Task: estimate the DFT-PBEsol result for CdHg4Zn3Te8 (R3m).
Answer: volume per atom 31.9 Å³ per atom

Q: What does hybrid DFT (HSE06) give for tetragonal NaHg2AlS4 (I-42m)?
A: The volume per atom is 24.3 Å³ per atom.

Task: estimate the SevenNet-l3i5 (machine-learned potential) result for tetragonal Na4OBrI (I4mm).
Answer: volume per atom 24.1 Å³ per atom

In experiments on unstrained ZrGeO4 (I41/a), the volume is 10.41 Å³/atom (diffraction).
Task: estimate the SevenNet-l3i5 (machine-learned potential) result for orthorhombic ZrGeO4 (Cmmm) (under uniaxial strain of -0.75% in the [100] direction).
Answer: volume per atom 11.5 Å³ per atom